BLYP run on cubic perovskite CsMgCl3 (Pm-3m), at 4 GPa (remark: without LO-TO splitting) finished: highest phonon wavenumber at q = 0 (without LO–TO splitting) = 257 cm^-1
PBEsol run on orthorhombic Nb4Pt (Fmmm) (remark: without LO-TO splitting) finished: highest phonon wavenumber at q = 0 (without LO–TO splitting) = 211 cm^-1
PBEsol run on triclinic Cd2SnPbGe2P2As2 (P1) (remark: without LO-TO splitting) finished: highest phonon wavenumber at q = 0 (without LO–TO splitting) = 317 cm^-1
r2SCAN run on Cd2Zn2S3Te (R3m), -1% biaxial strain in the (0001) plane (remark: without LO-TO splitting) finished: highest phonon wavenumber at q = 0 (without LO–TO splitting) = 333 cm^-1
PET-OMat-S (machine-learned potential) run on IrPtNiSi3 (R3m), on the lattice of CoPtNiSi3 (remark: without LO-TO splitting) finished: highest phonon wavenumber at q = 0 (without LO–TO splitting) = 427 cm^-1
HISS run on orthorhombic Ba3Y (Cmmm) (remark: without LO-TO splitting) finished: highest phonon wavenumber at q = 0 (without LO–TO splitting) = 102 cm^-1
PBEsol run on monoclinic Sc2Se3 (scandium(III) selenide) (C2/c) (remark: without LO-TO splitting) finished: highest phonon wavenumber at q = 0 (without LO–TO splitting) = 304 cm^-1
PBEsol run on rhombohedral ScGaCO (R-3m) (remark: without LO-TO splitting) finished: highest phonon wavenumber at q = 0 (without LO–TO splitting) = 645 cm^-1
PET-OMat-S (machine-learned potential) run on Hf2AlN MAX phase (remark: without LO-TO splitting) finished: highest phonon wavenumber at q = 0 (without LO–TO splitting) = 526 cm^-1
PBEsol run on Co7Ag (Fm-3m) (remark: without LO-TO splitting) finished: highest phonon wavenumber at q = 0 (without LO–TO splitting) = 310 cm^-1
SevenNet-l3i5 (machine-learned potential) run on BaAg2SiTe3Se (Cm) (remark: without LO-TO splitting) finished: highest phonon wavenumber at q = 0 (without LO–TO splitting) = 365 cm^-1
PET-MAD-S 1.6 (machine-learned potential) run on hexagonal ZrAl2 (zirconium dialuminide) (P6/mmm), [1-100] axis strained by -4.5%, remaining dimensions unchanged (remark: without LO-TO splitting) finished: highest phonon wavenumber at q = 0 (without LO–TO splitting) = 460 cm^-1
HSE06 run on ThTeF2 (Pmmn), -1.6% uniaxial strain along [001] (remark: without LO-TO splitting) finished: highest phonon wavenumber at q = 0 (without LO–TO splitting) = 385 cm^-1
AM05 run on D022 VNi3, under biaxial strain of +1.5% in the (001) plane (remark: without LO-TO splitting) finished: highest phonon wavenumber at q = 0 (without LO–TO splitting) = 305 cm^-1
r2SCAN run on ZrTe (P-6m2), +1.5% uniaxial strain along [11-20] (remark: without LO-TO splitting) finished: highest phonon wavenumber at q = 0 (without LO–TO splitting) = 203 cm^-1
PBEsol run on trigonal Zr2TaC3 (P-3m1) (remark: without LO-TO splitting) finished: highest phonon wavenumber at q = 0 (without LO–TO splitting) = 643 cm^-1
LDA run on rhombohedral ZrS2 (zirconium disulfide) (R-3m), under biaxial strain of +1% in the (0001) plane (remark: without LO-TO splitting) finished: highest phonon wavenumber at q = 0 (without LO–TO splitting) = 342 cm^-1; vs experimental value: unstrained ZrS2 (1T trigonal, P-3m1): highest zone-centre phonon = 334 cm⁻¹ (300 K, micro-Raman spectroscopy)
r2SCAN+D3(BJ) run on trigonal ordered MoS0.5Se0.5Te (P3m1) (remark: without LO-TO splitting) finished: highest phonon wavenumber at q = 0 (without LO–TO splitting) = 420 cm^-1
PBEsol run on CsTiO6Cl (P312), -2.4% biaxial strain in the (0001) plane (remark: without LO-TO splitting) finished: highest phonon wavenumber at q = 0 (without LO–TO splitting) = 774 cm^-1
PBEsol run on cubic ordered Sc3Si0.5Ge0.5C (Fm-3m), +1.6% (001) biaxial strain, out-of-plane dimension fixed (remark: without LO-TO splitting) finished: highest phonon wavenumber at q = 0 (without LO–TO splitting) = 591 cm^-1
HSE06 run on tetragonal InPO4 (indium phosphate) (I-4) (remark: without LO-TO splitting) finished: highest phonon wavenumber at q = 0 (without LO–TO splitting) = 1059 cm^-1
MACE-MPA-0 (machine-learned potential) run on tetragonal Pt4Zn6LiAu (I4/mmm) (remark: without LO-TO splitting) finished: highest phonon wavenumber at q = 0 (without LO–TO splitting) = 333 cm^-1
PBEsol run on tetragonal GaAl2As2Sb (I-4m2) (remark: without LO-TO splitting) finished: highest phonon wavenumber at q = 0 (without LO–TO splitting) = 365 cm^-1
MACE-MPA-0+D3(BJ) (machine-learned potential) run on orthorhombic Al3As2Bi (Imm2), at the lattice parameters of Al3As2Sb (remark: without LO-TO splitting) finished: highest phonon wavenumber at q = 0 (without LO–TO splitting) = 365 cm^-1